Calculated properties

Al4AsP3 [P-43m] was studied in PBE0@PBE, where its theoretical E_g^dir equals 2.606 eV.
Experiment gives GaAlO3 (alloy, R-3c) a band gap of 6.45 eV (film, XPS energy-loss onset). GaAlO3 [R3c, no. 161] was studied in GW (G₀W₀@PBE), where its theoretical E_g^dir equals 6.245 eV.
In experiments on BaSrTi2O6 (alloy, Pm-3m), the smallest direct gap is 3.96 eV (film, optical transmittance). BaSrTi2O6 (BST50) [P4/mmm, no. 123] (+0.75% uniaxial strain along [001]) was studied in GGA-PBE, where its theoretical E_g^dir equals 1.985 eV.
Ga7AlSb8 [P-4m2, no. 115] was studied in HSE06@PBE, where its theoretical E_g^dir equals 0.839 eV.
SiSn [R-3m] was studied in HSE06@PBE, where its theoretical E_g^dir equals 0.946 eV.
Hf2ZrTiO8 [P-4m2, no. 115] (at 1.5 GPa) was studied in GLLB-SC, where its theoretical E_g^dir equals 4.229 eV.
Experimentally, MgZnO2 (alloy, P63mc) has a band gap of 4.5 eV (film). MgZnO2 [P4/mmm, no. 123] (+3% biaxial strain in the (001) plane, other dimensions held) was studied in PBE0@PBE, where its theoretical E_g^dir equals 4.688 eV.
LaInV2O8 [I-4m2] was studied in r²SCAN, where its theoretical E_g^dir equals 2.903 eV.
Within r2SCAN+rVV10, YLuO3 [R32, no. 155] is found to have a theoretical E_g^dir of 4.785 eV.
Within HSEsol, ScBN2 [P3m1, no. 156] is found to have a theoretical E_g^dir of 3.279 eV.
SrPbPBr [Pmm2, no. 25] (on the lattice of BaPbPBr) was studied in GGA-PBEsol (remark: doubtful: the gap is so narrow that the bands may be crossed or inverted), where its theoretical E_g^dir equals 1.041 eV.
LuScTa2O8 [Cm, no. 8] was studied in r²SCAN, where its theoretical E_g^dir equals 4.263 eV.
TiSiO4 [F-43m] (on the lattice of ZrSiO4) was studied in GW (G₀W₀@LDA), where its theoretical E_g^dir equals 6.370 eV.
Measurements on Ba2BiTaO6 (R-3) find a band gap of 3.2 eV (film, 40 nm, optical absorption). Within GGA-PBE, cubic Ba2BiTaO6 [Fm-3m] (+3% uniaxial strain along [111]) is found to have a theoretical E_g^dir of 2.663 eV.
Within r²SCAN, Si3Ge2Sn [P3m1, no. 156] (+1% biaxial strain in the (0001) plane, other dimensions held) is found to have a theoretical E_g^dir of 0.372 eV.
Within r²SCAN, Na2MnCl4 [Pbam, no. 55] (spins alternating (010) planes) is found to have a theoretical E_g^dir of 3.421 eV.
SnSiO4 [I41md, no. 109] was studied in r²SCAN, where its theoretical E_g^dir equals 3.170 eV.
KLi2AuO2 [I4mm] was studied in GW (G₀W₀@PBEsol), where its theoretical E_g^dir equals 4.983 eV.
Within PBEsol+D3(BJ), InGa3SeS3 [P3m1, no. 156] is found to have a theoretical E_g^dir of 1.195 eV.
Experiment gives InGaO3 (β-Ga2O3 type, C2/m) a band gap of 3.3 eV (approximate). Within GGA-PBE, InGaO3 [P63/mmc, no. 194] is found to have a theoretical E_g^dir of 1.522 eV.
Measurements on MgGeO3 (Pbca) at ambient pressure find an optical gap of 5.68 eV (polycrystal, 295 K, diffuse reflectance). Within r²SCAN, MgGeO3 (magnesium metagermanate) [P4mm, no. 99] (at 1 GPa) is found to have a theoretical E_g^dir of 3.112 eV.
Within GGA-PBEsol, GaScAl2O6 [R3] is found to have a theoretical E_g^dir of 4.773 eV.
Within PW91, WS3 (tungsten trisulfide) [P4/ncc, no. 130] is found to have a theoretical E_g^dir of 1.021 eV.
Within PBE0, Pb2STe [R-3m, no. 166] is found to have a theoretical E_g^dir of 1.495 eV.